DFT results

Crystal & Symmetry & System & Functional & Result & expt. \\
\hline
intermetallic WOsAl & I4mm & - & DFT-r2SCAN & heat of formation -0.24 eV per atom & - \\
AgUS3 & R3c & - & DFT-HSE06 & calculated E$_{g}$ 1.22 eV & - \\
manganese iron germanide (Mn$_{3}$Fe$_{2}$Ge$_{3}$) & P6$_{3}$/mcm & - & DFT-r2SCAN & calculated E$_{g}$ 0.00 eV & - \\
intermetallic AgZn$_{3}$ & P$\bar{4}$m2 & - & DFT-r2SCAN & volume 14.8 A^3/atom & - \\
copper aluminum silicide (Cu$_{3}$Al$_{4}$Si$_{4}$) & Ibam & - & DFT-PBEsol & bulk modulus B 103 GPa & - \\
lanthanum scandium oxide (LaScO$_{3}$) & R3c & - & DFT-r2SCAN & volume 13.3 A^3/atom & LaScO3 (Pnma): volume = 13.31 Å³/atom (diffraction) \\
Bi$_{2}$Ga$_{3}$InNa$_{4}$Sb$_{14}$ & Pm & temperature: 600, bands: hse06, carriers: electrons, doping: 19 & perturbation theory (r2SCAN) & AMSET input high-frequency relative permittivity 15.0 & - \\
K4Cu6O5 & P-62c & temperature: 300 & r2SCAN+U & maximum directional κ$_{L}$ at 300 K from the r2SCAN+U phonon Boltzmann transport equation 0.75 W/m-K; orientation-averaged κ$_{ph}$ at 300 K with all elements monoisotopic (Boltzmann transport, r2SCAN with a Hubbard U correction) 0.53 W/m-K; r2SCAN+U BTE 4ph share of heat-carrying phonon scattering at T = 300 K 30.6 %; mean free path at which the normalized cumulative κ$_{ph}$ reaches 0.5 at 300 K in r²SCAN+U BTE calculations 3.4 nm; r2SCAN+U phonon thermal conductivity in the a direction at 300 K from Boltzmann transport theory 0.42 W/m-K; lattice thermal conductivity along the b axis at 300 K (BTE, r2SCAN+U) 0.42 W/m-K & - \\
GaSeSi$_{3}$ & P$\bar{3}$m1 & - & r2SCAN+rVV10 & magnetization M 0.00 Bohr magnetons per atom & - \\
cesium calcium indium sulfide (CsCaInS$_{3}$) & Pnma & - & vdW-DF3-opt2 & heat of formation -1.42 eV per atom & - \\
calcium tantalum nitride (CaTaN$_{2}$) & Fd$\bar{3}$m & - & DFT-r2SCAN & heat of formation -1.40 eV per atom & CaTaN2 (R-3m): formation enthalpy = -643.7 kJ/mol (powder, high-temperature oxide melt drop solution calorimetry) \\
α-MoSi$_{2}$ & - & - & DFT-r2SCAN & bulk modulus B 220 GPa & bulk modulus = 210 GPa \\
Be$_{2}$O$_{5}$Te & C2/c & - & a search for other structures (r2SCAN, from learned potentials' guesses) & energy difference E(lowest other structure found) − E(crystal) -76 meV atom⁻¹ & - \\
cubic BaSnO3 & Pm-3m & temperature: 300, mass of: O, mass: 8.0 & Boltzmann equation in the hybrid HSE06, with O's mass set to 8 & proportion of lattice thermal conductivity due to interband phonon tunnelling at 300 K (Boltzmann transport, HSE06, modified mass for one element) 3.90 %; four-phonon scattering fraction for heat-carrying phonons at 300 K (BTE, HSE06, one element's mass changed) 12.6 %; κ$_{L}$-weighted median phonon MFP at 300 K (HSE06 BTE, one element's atomic mass modified) 14.5 nm; a-axis lattice thermal conductivity at 300 K (BTE, HSE06, atomic mass of one element modified) 10.24 W/m-K; κ$_{L}$ along b at 300 K (BTE, HSE06, one element's mass modified) 10.24 W/m-K; c-axis lattice thermal conductivity κ$_{l}$ at T = 300 K from Boltzmann transport with the HSE06 hybrid functional and a modified mass for one element 10.24 W/m-K & - \\
AgBa$_{4}$Ca$_{2}$Hf$_{8}$LaO$_{24}$ & Pm & - & DFT-r2SCAN & bulk modulus B 163 GPa & - \\
Cs$_{4}$FeO$_{6}$Sb & Amm2 & - & r2SCAN+U & heat of formation -1.74 eV per atom & - \\
PbTb5Te5 & C2/m & - & r2SCAN with the coupling to phonons & r2SCAN Sommerfeld coefficient 6.81 mJ/(mol K²) & - \\
Lu2FeCo3 & P4332 & (100) surface & DFT-r2SCAN & work function φ 3.35 eV & - \\
GeSi$_{5}$ & Pmma & - & r2SCAN+rVV10 & mass per unit volume 2.88 g cm⁻³; energy relative to the most stable decomposition products 5 meV atom⁻¹; E$_{coh}$ 4.69 eV per atom & - \\
zirconium sulfide (Zr$_{3}$S$_{2}$) & P6$_{3}$/mmc & (10$\bar{1}$6)-oriented surface & DFT-r2SCAN & γ$_{surf}$ 1.74 J/m² & - \\
BeP$_{2}$Si & Pna2$_{1}$ & - & DFT-r2SCAN & mass per unit volume 2.46 g cm⁻³; energy relative to the most stable decomposition products -150 meV atom⁻¹; E$_{coh}$ 4.26 eV per atom & - \\
Cu3AgBe2 & Imm2 & - & DFT-r2SCAN & magnetization M 0.00 Bohr magnetons per atom & - \\
AlNOZn & P4$_{1}$2$_{1}$2 & - & r2SCANh & calculated E$_{g}$ 3.96 eV & - \\
Rb2BrCl5 & R-3m & (11-20) surface & r2SCAN+rVV10 & ionization energy 6.69 eV & - \\